DFT results

When AlIrTaLi in F-43m is calculated with PET-OMat-S+D3(BJ) (machine-learned potential), the volume per atom is 14 Å3/atom.
We ran r²SCAN+SOC on NiAs-type palladium monotelluride and found that its volume per atom is 22 Å3/atom. In the lab, PdTe (P63/mmc) shows a volume of 21.17 Å³/atom (diffraction).
When Ni2CoTi in P4/mmm (ε_biax = -1% in the (001) plane) is calculated with GGA-PBEsol, the orbital moment of the most magnetic element is 0.024 μ_B, the total energy per atom referenced to zero strain is 2.505 meV per atom and the average of the two in-plane principal stresses (tension taken as positive) is -3.552 GPa.
We ran HSE06 on rock-salt GaTe in Fm-3m (at 6 GPa) and found that its density of states within about 0.2 eV of the Fermi energy is 0.342 states/eV per atom and its Fermi velocity averaged over the Fermi surface is 12.98 10⁵ m/s.
When NbTaTi2C3 in Cm is calculated with PET-OMat-S (machine-learned potential), the volume per atom is 12 Å3/atom.
We ran GGA-PBEsol on CaPdGe in P21/c and found that its mean distance d_avg of the 4 nearest atoms from the Ge site is 2.546 Å.
When Co4Pt3 in I4/mmm is calculated with GGA-PBEsol (remark: without LO-TO splitting), the highest phonon wavenumber at q = 0 (without LO–TO splitting) is 274 cm^-1.
We ran r²SCAN on Pt3Lu2Mg2 in R-3m and found that its volume per atom is 20 Å3/atom.
We ran HSE06 on Al3Ir8Mg4Si in Pm-3m and found that its calculated energy band gap is 0.0 eV.
When Pb2Al4PtSc2 in I4/mmm is calculated with GGA-PBEsol, the ΔHf is -0.5 eV/atom.
When V6MnRu in P4/mmm is calculated with SevenNet-0 (machine-learned potential), the wavenumber of the lowest-lying optical phonon at the Brillouin zone centre (negative if imaginary) is 78.58 cm^-1.
When Ni2MnRhSe8 in C2/m (under 1 GPa pressure) is calculated with GGA-PBEsol (remark: not the ground state), the calculated energy band gap is 0.0 eV.